1. Fr4Na4Te3Se (I4mm), uniaxial strain ∥ [110]: +3%, transverse dimensions constant: hybrid DFT (HSE06) lowest zone-center optical phonon frequency (negative if imaginary) 24.90 cm⁻¹
2. Cu2CdSnS2Se2 (C2): DFT (r2SCAN) lowest zone-center optical phonon frequency (negative if imaginary) 53.46 cm⁻¹
3. TiCu5 (Cmmm): HISS theoretical bandgap 0.00 eV
4. Na4SrAs2 (R-3m): DFT-PBEsol θD from elastic constants 265.4 K
5. Cu2Al3 (P-3m1), +3.6% shear strain between [11-20] and [0001]: PET-OMat-S (machine-learned potential) strain energy per atom 2.129 meV per atom, τ 1.293 GPa
6. MnPd2Ga (Fm-3m): MACE-MPA-0 (machine-learned potential) lowest zone-center optical phonon frequency (negative if imaginary) 123.7 cm⁻¹
7. sodium pentasulfide (C2/m): DFT (r2SCAN) (remark: without LO-TO splitting) highest-frequency Γ mode without LO–TO splitting 491 cm⁻¹; vs measured: Na2S5 (Pnma): highest zone-centre phonon 488 cm⁻¹ (powder, Raman)
8. Sr2Au2GeSi (P4mm), at the lattice parameters of Sr2Rh2GeSi: hybrid DFT (HSE06) DOS near EF (about ±0.2 eV) 0.347 states/eV per atom
9. TaNb3C2N2 (P-6m2): PBEsol+SOC (remark: doubtful: it includes the strain energy of another functional's geometry) formation enthalpy -0.96 eV/atom
10. ordered MgS0.25Te0.75 (Cm), +2% biaxial strain parallel to (001), zero out-of-plane strain: PBEsol+D3(BJ) strain energy per atom 6.705 meV per atom, mean in-plane normal stress in the tension-positive convention 1.785 GPa
11. CsLiSe (P-6m2): RPA@r2SCAN (remark: doubtful: it includes the strain energy of another functional's geometry) formation enthalpy -1.36 eV/atom
12. ordered Sn0.1Ge0.3Si0.6 (Imm2): r2SCAN+rVV10 (remark: doubtful: the gap is so narrow that the bands may be inverted) direction-averaged hole mass mh (harmonic mean) 0.173 m0